DFT results

PBE predicts that Hf₅GeC₄ (P6₃/mmc) has an atomic volume of 14.0 Å^3/atom. r2SCAN+D3 gives AgTe₃I (Pmna) an atomic volume of 34.3 Å^3/atom. Experimentally, it has a volume of 33.55 Å³/atom (diffraction). PBE predicts that Bi₂NdO₄I (P4/mmm) has an atomic volume of 19.8 Å^3/atom. Experiment gives it a volume of 18.84 Å³/atom (diffraction). r²SCAN predicts that CuLu₂PS₂ (C2) has an atomic volume of 20.3 Å^3/atom. HSE06 predicts that Na2GeTeO6 (P-31c) has an atomic volume of 12.0 Å^3/atom. Experiment gives it a volume of 11.96 Å³/atom (diffraction). HSE06 predicts that Sn₂YIF₆ (R3̄m) has an atomic volume of 24.2 Å^3/atom. r²SCAN gives Mn₂Li₃P₂F (Imm2) an atomic volume of 14.8 Å^3/atom. PBE gives TlSr₂I₅ (thallium strontium iodide) (Cc) an atomic volume of 50.2 Å^3/atom. r²SCAN gives ThNi₂Ge₂ (thorium nickel germanide) (I4/mmm) an atomic volume of 16.8 Å^3/atom. r²SCAN gives Y3Mn3Ga2Si (P-62m) an atomic volume of 20.1 Å^3/atom. r²SCAN predicts that the Mo-Ru-Ga compound MoRu₃Ga₂ (P3̄m1) has an atomic volume of 13.9 Å^3/atom. r²SCAN predicts that CoB (cobalt boride) (I4₁/amd) has an atomic volume of 7.7 Å^3/atom. Measurements on CoB (Pnma) find a volume of 7.86 Å³/atom (diffraction). PBE predicts that BaHfB₂O₆ (P2₁/m) has an atomic volume of 12.5 Å^3/atom. Experimentally, BaHfB2O6 (R3c) has a volume of 13.00 Å³/atom (295 K, diffraction). PBE gives Ta₄VO₄ (tantalum vanadium oxide) (Cmmm) an atomic volume of 12.4 Å^3/atom. r2SCANh gives Lu₂Hf₆O₁₅ (lutetium hafnium oxide) (P1) an atomic volume of 11.6 Å^3/atom. r²SCAN predicts that Li9Mn2N2Cl7 (Immm) has an atomic volume of 15.6 Å^3/atom. r2SCAN+U gives Mn₄O₇ (manganese oxide) (R3̄) an atomic volume of 11.2 Å^3/atom. PBEsol gives K₃Nb₅O₁₀ (potassium niobium oxide) (Amm2) an atomic volume of 13.8 Å^3/atom. r2SCAN+D4 gives GeCH₆ (Cmc2₁) an atomic volume of 11.6 Å^3/atom. r²SCAN predicts that Li₃Al₂P₃O₁₂ (C2) has an atomic volume of 12.2 Å^3/atom. r²SCAN gives LiAcZrO₄ (lithium actinium zirconium oxide) (P4/nmm) an atomic volume of 14.4 Å^3/atom. r2SCANh predicts that Mg₂MnO₃ (magnesium manganese oxide) (P3̄m1) has an atomic volume of 9.7 Å^3/atom. r2SCAN+D4 predicts that GaOCl (Pca2₁) has an atomic volume of 19.7 Å^3/atom. r2SCAN+rVV10 gives HgCu₂SiS₄ (I4̄) an atomic volume of 19.1 Å^3/atom.